Simulation summary

[LDA] GdLaPd4 (F-43m), (001) in-plane biaxial strain of +2%: maximum local spin moment = 6.856 μ_B
[PBE+U] NaSbV2O6 (P4mm): maximum local spin moment = 1.050 μ_B
[GGA-PBEsol] Li2MnCl4 (Fmmm), (001) in-plane biaxial strain of +3%: maximum local spin moment = 4.557 μ_B
[GGA-PBEsol] VHf2NbO8 (I-4), in the AlHf2NbO8 lattice: maximum local spin moment = 1.354 μ_B
[r2SCAN+rVV10] Ca2TiMnO6 (P4/mmm) (remark: not the ground state): maximum local spin moment = 2.655 μ_B
[GGA-PBE] Ni4MnFe3 (I4/mmm): maximum local spin moment = 3.011 μ_B
[r²SCAN] MgFe2Al2O6 (Pnnm): maximum local spin moment = 3.630 μ_B
[r²SCAN] RbGaMnO4 (Imm2): maximum local spin moment = 2.830 μ_B
[GGA-PBE] ScCr6AlGe5 (P-6m2): maximum local spin moment = 0.000 μ_B
[r²SCAN] rutile FeF2 (P4_2/mnm): maximum local spin moment = 3.392 μ_B [lab value: ordered moment = 3.93 μB (rutile, single crystal, for Fe, high-energy nonresonant magnetic x-ray diffraction)]
[PBE+U] Na2MnFeO3 (P2_12_12_1): maximum local spin moment = 4.510 μ_B
[GGA-PBEsol] NiHI (P63/mmc), on the lattice of VHI: maximum local spin moment = 0.000 μ_B
[GGA-PBEsol] NiP2O6 (P-1): maximum local spin moment = 1.580 μ_B
[r²SCAN] Tl2Cr3VO8 (R-3m): maximum local spin moment = 3.010 μ_B
[r²SCAN] Ag6CoO4 (P6_3mc): maximum local spin moment = 2.620 μ_B
[GGA-PBE] MnZn4S5 (P3m1), shear strain of +4.5% between the [0001] and [1-100] directions: maximum local spin moment = 4.198 μ_B, total energy per atom referenced to zero strain = 3.025 meV per atom, shear stress component = 1.053 GPa